r2SCAN meta-GGA predicts that a sheet of BiSbSe3 (+1.2% biaxial strain in its plane) has an effective mass of electrons of 0.13 m_0.
DFT (PBEsol) predicts that Al2NiCo in P4/mmm has a magnetization M of 0.11 Bohr magnetons per atom.
DFT (PBE) gives Mo2WTaP4 in Pmm2 an enthalpy of formation of -0.67 eV per atom.
As measured, unstrained GaS (β, P63/mmc) has a highest zone-centre phonon of 360.7 cm⁻¹ (298 K, A1g mode, Raman). PBE+D3(BJ) gives beta-GaS (-2.25% biaxial strain in the (0001) plane) (remark: without LO-TO splitting) a highest phonon wavenumber at q = 0 (without LO–TO splitting) of 374 cm-1.
r2SCAN meta-GGA gives In6PAs5 in Pm a volume per atom of 28.0 A^3/atom.
PET-OMAD-S (machine-learned potential) gives Ge2BiGa3Se8 in C222 a lowest optical-branch frequency at the BZ center (negative for an imaginary mode) of -113.1 cm-1.
DFT (PBEsol) predicts that Cu5Co6Ru3 in P3m1 has a unit cell dimension a of 2.555 Å, a unit-cell parameter c of 28.48 Å, a ρ_calc of 10.05 g/cc and an average distance from each atom to its closest neighbor of 2.478 Å.
In the lab, unstrained BaTiO3 (P4mm) shows an electron mass of 6.5 m_e. DFT (PBEsol) predicts that cubic BaTiO3 in Pm-3m (-2.4% biaxial strain in the (001) plane, other dimensions held) has an effective mass of electrons of 0.55 m_0.
As measured, TaScPb2O6 (Fm-3m) has a = 8.136 Å (powder X-ray diffraction). DFT (PBE) predicts that cubic TaScPb2O6 in Fm-3m has a ρ_calc of 8.886 g/cc, an average distance from each atom to its closest neighbor of 2.190 Å, a unit cell dimension a of 8.195 Å and a ⟨d⟩ from the Sc site to its 6 NNs of 2.097 Å.
DFT (PBE) gives Zr3Mg2O8 in P63mc (remark: doubtful) a hole effective mass m_h* harmonically averaged over directions of 4.174 m_0.
r2SCAN meta-GGA gives Al3In2Sc2N7 in R3m (-2% biaxial strain in the (0001) plane) a strain along the (0001) plane normal of 0.749 %.
DFT-LDA gives a two-dimensional (2D) nanosheet of ordered ReS0.5Se1.5 (on the lattice of W2SSe3) (remark: doubtful) a WF of 4.54 eV.